[optPBE-vdW] LuH2Br [R-3m] (remark: doubtful): electron effective mass m* = 0.65 m_0
[PET-MAD-S 1.6 (machine-learned potential)] CdHg3STe3 [R3m]: lowest zone-centre optic mode frequency (negative when imaginary) = 20.57 cm⁻¹
[GGA-PBEsol] Mg3Zn2S5 [I-4m2]: V/N = 21 A^3/atom
[GGA-PBEsol] Mo3Cr5 [P4/mmm]: Hill shear modulus = 112.2 GPa, VRH-averaged elastic modulus E = 296.5 GPa, stiffness matrix element C11 = 481.2 GPa, stiffness matrix element C12 = 162.2 GPa, stiffness matrix element C13 = 177.3 GPa, stiffness matrix element C33 = 484.1 GPa
[vdW-DF-cx] AgAuSn8 [C222], +2% isotropic strain within the (100) plane: ⟨σ∥⟩ (tension positive) = 1.780 GPa
[HSE06 hybrid DFT] Nb5TaIr2 [P-4m2]: DOS near EF (about ±0.2 eV) = 0.370 states/eV per atom
[r2SCAN meta-GGA] Hf2TiN [Immm]: bulk resistivity at room temperature = 28 μΩ·cm
[GGA-PBEsol] cubic SnTe, -1% isotropic strain within the (111) plane: V/N = 31 A^3/atom [measured: unstrained SnTe (Fm-3m): volume = 31.45 Å³/atom (diffraction)]